First-principles data

In experiments on PtTe (R-3m), the band gap is 0 eV (a metal, no gap). With optB86b-vdW, we obtain for PtTe (#166) a theoretical band gap of 0.00 eV.